DFT results

With WC, we obtain for BiGaMg (space group F$\bar{4}$3m) a Hill shear modulus of 7.42 GPa, an E$_{Hill}$ of 21.04 GPa, an elastic stiffness constant C$_{11}$ of 70.90 GPa, an elastic stiffness constant C$_{12}$ of 28.26 GPa and an elastic stiffness constant C$_{44}$ of 2.97 GPa.
With r2SCAN+D3(BJ), we obtain for CoAsO4 (space group C2/m) (-2.4% biaxial strain in the (100) plane) a lattice parameter a of 10.29 Å, a lattice parameter b of 2.756 Å, a c of 4.723 Å, a crystal density of 5.502 g cm⁻³, a nearest-neighbor distance averaged over all atoms of 1.830 Å and a minimum first-shell distance around As of 1.790 Å.
Calculations on Ga$_3$CuLa (space group Fmm2) with DFT-PBEsol yield a lattice parameter a of 6.001 Å, a lattice parameter b of 6.007 Å, a c of 10.31 Å, a crystal density of 7.358 g cm⁻³, a nearest-neighbor distance averaged over all atoms of 2.557 Å and a mean nearest-neighbour (NN) distance of gallium for a coordination number of 4 of 2.555 Å.
With hybrid DFT (HSE06), we obtain for Ta2TiAl9 (space group Fmmm) a calculated bandgap energy of 0.00 eV.
With hybrid DFT (HSE06), we obtain for AlTi$_2$TaB (space group P4/mmm) a K$_0$ of 164 GPa.
With r2SCAN+rVV10, we obtain for GaCo$_7$ (space group Fm$\bar{3}$m) an average DOS within approximately ±0.2 eV of the Fermi level of 0.745 states/eV per atom, a spin polarization around the Fermi energy of -67.29 % and a largest local magnetic moment (spin contribution) of 1.915 μB.
With SCAN, we obtain for Ba$_3$As$_2$P$_4$N$_8$O$_6$ (space group P$\bar{1}$) (remark: doubtful: it includes the strain energy of another functional's geometry) an enthalpy of mixing ΔH$_{mix}$ from the P$\bar{3}$ end members Ba$_3$P$_6$N$_8$O$_6$ and Ba$_3$As$_6$N$_8$O$_6$ of -0.464 meV/atom.
Calculations on VO$_2$At (space group Cmcm) with HSE06+D3(BJ) yield a largest local magnetic moment (spin contribution) of 0.860 μB.
Calculations on SnAuSb (space group P3m1) with MS-PBEl yield a ΔH$_f$ of -0.16 eV per atom.
With rVV10, we obtain for Sn2P2Te5 (space group P-3m1) a volume per atom of 29.8 Å^3/atom.
With SCAN, we obtain for GaInCdSiO$_6$ (space group R3) (remark: doubtful) a direction-averaged hole mass m$_h$ (harmonic mean) of 2.234 mₑ.
Calculations on Ba2SrH3O3Br3 (space group R3) (+2% uniaxial strain along [11-20]) with DFT-PBEsol yield a static dielectric constant κ of 10.1.
Calculations on CdS (space group R3m) with DD-RSH-CAM yield a calculated bandgap energy of 2.70 eV. When CdS (P63mc) is measured, the band gap is 2.42 eV.
With r2SCAN+D3(BJ), we obtain for Ta2Se (space group P4/nmm) (-2.4% uniaxial strain along [110], other dimensions held) (remark: without LO-TO splitting) an ω$_{max}$(Γ) of 220 cm^-1.
Calculations on Al$_7$As$_2$Sb$_5$ (space group R3m) with DFT-PBEsol (remark: without LO-TO splitting) yield an ω$_{max}$(Γ) of 359 cm^-1.
Calculations on Mg$_2$BaSe$_2$S (space group Imm2) with hybrid DFT (HSE06) yield a crystal density of 4.127 g cm⁻³, a nearest-neighbor distance averaged over all atoms of 2.685 Å, a mean nearest-neighbour (NN) distance of sulfur for a coordination number of 2 of 2.528 Å and a mean nearest-neighbour (NN) distance of selenium for a coordination number of 2 of 2.596 Å.
With SevenNet-l3i5 (machine-learned potential), we obtain for AlCuNiNb (space group P$\bar{6}$m2) a ΔH$_f$ of -0.29 eV per atom.
With DFT (r2SCAN), we obtain for InMg$_2$SbN$_4$ (space group Pmn2$_1$) a static dielectric constant κ of 9.5.
Calculations on Al$_2$InNAs$_2$ (space group P3m1) (+1.5% biaxial strain in the (0001) plane) with DFT (LDA) yield an energy relative to the unstrained structure of 4.803 meV/atom and an average in-plane stress (tensile positive) of 2.532 GPa.
Calculations on Au$_2$RhSc (space group P4/mmm) (+3% uniaxial strain along [110], other dimensions held) with hybrid DFT (HSE06) yield an average DOS within approximately ±0.2 eV of the Fermi level of 0.112 states/eV per atom, an energy relative to the unstrained structure of 8.700 meV/atom and an axial stress under uniaxial loading (tensile positive) of 5.229 GPa.
Calculations on VTaC2 (space group P4mm) with PET-OMAD-S (machine-learned potential) (remark: without LO-TO splitting) yield an ω$_{max}$(Γ) of 769 cm^-1.
Calculations on FeSc$_3$O (space group Pm$\bar{3}$m) with SOGGA11 yield a magnetization M of 0.22 Bohr magnetons per atom.
With DFT (r2SCAN), we obtain for Al$_3$NiCo$_2$ (space group C2/m) a ΔH$_f$ of -0.36 eV per atom.
Calculations on TaBiSrBaO$_6$ (space group R3) with DFT (r2SCAN) yield a crystal density of 7.678 g cm⁻³, a nearest-neighbor distance averaged over all atoms of 2.142 Å, a lattice parameter a of 6.053 Å, a c of 14.54 Å, a mean nearest-neighbour (NN) distance of barium for a coordination number of 3 of 2.663 Å and a mean nearest-neighbour (NN) distance of strontium for a coordination number of 3 of 2.541 Å.
With r2SCAN+D3(BJ), we obtain for bismuth selenide chloride (space group P6$_3$mc) a volume per atom of 29.8 Å^3/atom.
With HSE06+D3, we obtain for AuAgN$_4$Te$_2$ (space group P$\bar{1}$) (+1.5% uniaxial strain along [010]) (remark: without LO-TO splitting) an ω$_{max}$(Γ) of 2547 cm^-1.
With DFT-PBEsol, we obtain for NaLiSnO3 (space group C2) (remark: doubtful) a direction-averaged hole mass m$_h$ (harmonic mean) of 2.613 mₑ.
With SCAN, we obtain for In$_3$CuSb$_2$Te$_2$ (space group P$\bar{4}$m2) (-2% uniaxial strain along [100]) a calculated bandgap energy of 0.00 eV.
Calculations on Cu$_2$AgPd$_3$ (space group P$\bar{3}$m1) with DFT-PBEsol yield an elastic stiffness constant C$_{33}$ of 292.9 GPa, an elastic stiffness constant C$_{44}$ of 53.04 GPa, a VRH Poisson's ratio of 0.338, a polycrystalline longitudinal sound velocity of 4.864 km/s, a polycrystalline transverse sound velocity of 2.405 km/s and a Θ$_D$ (elastic) of 334.2 K.
Calculations on ThCr2Si2-type Co$_2$LaP$_2$ (at 6 GPa) with r2SCAN+SOC yield a magnetization M of 0.26 Bohr magnetons per atom. In experiments on Co2LaP2 (I4/mmm), the net moment is 0.184 μB/atom (at 2 K, from Arrott plots of the magnetisation, on a single crystal).
With hybrid DFT (HSE06), we obtain for L10 IrTa (+0.5% uniaxial strain along [100]) a softest optical mode frequency at q = 0 (negative if unstable) of 125.2 cm^-1.
With hybrid DFT (HSE06), we obtain for PbBaTe$_2$ (space group R$\bar{3}$m) (on the lattice of BaCaTe2) a calculated minimum direct band gap of 2.238 eV.